Simulation summary

tetragonal ordered Mg0.5Zn0.5O in No. 123, +1.5% shear strain between [001] and [100] by DFT (PBE) (remark: doubtful) → mh* (harmonic average over directions) 0.724 m_e
BeCl2 in P3121 by B3LYP → computed band gap 8.49 eV
zinc blende ZnO, +0.75% biaxial strain in the (001) plane by Tersoff (force field) → strain energy per atom 0.611 meV/atom, mean in-plane normal stress in the tension-positive convention 1.040 GPa
IrO2 in P42/mnm, -1.2% biaxial strain in the (001) plane by DFT (PBE) → electronic DOS in a window of about ±0.2 eV centered on the Fermi energy 0.466 states/eV per atom
ScInN2 in R3m, +0.8% biaxial strain in the (0001) plane by DFT (LDA) → computed band gap 1.36 eV
tetragonal intermetallic IrRhAl2 in No. 123 by DFT (r2SCAN) → IrAl–RhAl mixing energy (Pm-3m endmembers as reference) -3.093 meV/atom
marcasite-type FeSe2 in Pnnm by hybrid DFT (HSE06) → computed band gap 1.50 eV [experiment: band gap 1.0 eV (orthorhombic)]
zinc blende silicon carbide, +1% uniaxial strain along [110] by DFT (PBEsol) → density 3.182 g/cm3, mean distance to the closest neighbouring atom 1.891 Å, shortest Si–neighbor distance in the first coordination shell 1.891 Å, maximum distance from Si to its first-shell neighbors 1.898 Å, average transverse strain -0.162 % [experiment: unstrained SiC (β, F-43m): density 3.19 g/cm³ (single crystal, whisker)]
CuPt-ordered InAlP2 in R3m by DFT (PBEsol) → elastic tensor component C33 144.3 GPa, elastic tensor component C44 33.36 GPa, ν (Hill average) 0.285, Vickers hardness (empirical model) 5.738 GPa, longitudinal wave velocity of the polycrystalline aggregate 5.840 km s⁻¹, polycrystalline shear wave velocity 3.201 km s⁻¹
hexagonal magnesium diboride by DFT (PBEsol) → density 2.684 g/cm3, mean distance to the closest neighbouring atom 2.009 Å, unit-cell parameter a 3.066 Å, unit-cell edge length c 3.489 Å, mean Mg-site bond distance (CN = 12) 2.485 Å [experiment: density 2.57 g/cm³ (hexagonal, 298 K), a = 3.08, c = 3.51 Å (AlB2 type)]
rhombohedral BeZnSe2 (beryllium zinc selenide) in No. 160, +0.5% biaxial strain in the (0001) plane by HSE06@PBE → computed lowest direct bandgap 3.388 eV
cubic Hf3ScN4 (hafnium scandium nitride) in No. 221 by DFT (PBEsol) → polycrystalline shear wave velocity 3.938 km s⁻¹, Debye temperature from elastic wave velocities 579.7 K
rock salt tin arsenide, +2% uniaxial strain along [001], other dimensions held by DFT (PBEsol) → electrical resistivity at 300 K 8.9 μΩ-cm [experiment: unstrained SnAs (Fm-3m): resistivity 50 μΩ cm (298 K)]
cubic intermetallic ScAu2Al in No. 225 by DFT (LDA) → volume 16.7 Å3/atom
fluorite-type PtGa2 in Fm-3m by rSCAN → volume 17.4 Å3/atom [experiment: volume 17.21 Å³/atom (diffraction)]
cubic intermetallic WMo2Ru in No. 225 by DFT (PBEsol) → enthalpy of formation 0.20 eV per atom
trigonal ordered In0.5Ga0.5N in No. 156 by hybrid DFT (HSE06) → computed band gap 1.45 eV [experiment: In0.5Ga0.5N (alloy, wurtzite, P63mc): band gap 1.75 eV (film, 295 K, optical absorption)]
rock salt cesium bromide in No. 225 by DFT (PBEsol) → conduction-band effective mass 0.37 m_e
tetragonal InBN2 in No. 115 by WC → conduction-band effective mass 0.16 m_e
tetragonal intermetallic RuIr in No. 123 by DFT (LDA) → electronic DOS in a window of about ±0.2 eV centered on the Fermi energy 0.855 states/eV per atom, average Fermi velocity 7.299 10⁵ m/s
rhombohedral SnN3 (tin nitride) in No. 166 by RPBE → enthalpy of formation 1.13 eV per atom
trigonal SrGaSiH in No. 156 by PET-OMAD-S (machine-learned potential) → elastic tensor component C44 41.28 GPa, ν (Hill average) 0.202, longitudinal wave velocity of the polycrystalline aggregate 4.919 km s⁻¹, polycrystalline shear wave velocity 3.005 km s⁻¹, Debye temperature from elastic wave velocities 376.7 K
trigonal B2NP in No. 156, at 3 GPa by DFT (r2SCAN) → volume 8.7 Å3/atom
cubic intermetallic RuNiAl2 in No. 225 by DFT (PBEsol) → incompressibility 196 GPa
4H-Ag in P63/mmc, -3% biaxial strain in the (0001) plane by DFT (r2SCAN) → electronic DOS in a window of about ±0.2 eV centered on the Fermi energy 0.256 states/eV per atom, average Fermi velocity 14.72 10⁵ m/s, orientationally averaged unscreened plasma frequency 9.376 eV, intraband plasma frequency ωp (E ∥ ab) 9.463 eV, ħω_p,c 9.200 eV, ρ × λ (directional average) 8.368 10⁻¹⁶ Ω m² [experiment: unstrained Ag (Fm-3m): plasma energy 9 eV (approximate, Drude plasma energy), plasma energy 9 eV]
D022 titanium trialuminide by DFT (PBEsol) → bulk resistivity × MFP, basal plane 13.98 10⁻¹⁶ Ω m², ρ0 × λ (∥ c) 14.89 10⁻¹⁶ Ω m²
tetragonal SnSi5 (tin silicide) in No. 119 by GFN1-xTB (tight binding) → lowest zone-centre optic mode frequency (negative when imaginary) 66.49 cm^-1
hexagonal lanthanum oxysulfide in No. 164, +4.5% biaxial strain in the (0001) plane, other dimensions held by PET-OMAD-S+D3(BJ) (machine-learned potential) → strain energy per atom 46.69 meV/atom, mean in-plane normal stress in the tension-positive convention 7.370 GPa
rock salt zirconium carbide in No. 225 by DFT (PBE) → electronic DOS in a window of about ±0.4 eV centered on the Fermi energy 0.159 states/eV per atom
theta-Al2Cu in I4/mcm, at 1.5 GPa by DFT (LDA) → electronic DOS in a window of about ±0.2 eV centered on the Fermi energy 0.327 states/eV per atom
Nb2W2CN in P4mm by PET-MAD-S 1.6 (machine-learned potential) → Hill shear modulus 137.1 GPa, Hill Young's modulus EH 351.1 GPa, elastic tensor component C11 404.5 GPa, elastic tensor component C12 201.1 GPa, elastic tensor component C13 175.9 GPa, elastic tensor component C33 483.9 GPa
hexagonal hafnium diboride, +3% shear strain between [1-100] and [11-20] by DFT (PBEsol) → electronic DOS in a window of about ±0.2 eV centered on the Fermi energy 0.097 states/eV per atom, orientationally averaged unscreened plasma frequency 4.606 eV, ρ × λ (directional average) 22.62 10⁻¹⁶ Ω m², strain energy per atom 7.471 meV/atom, shear stress τ 8.282 GPa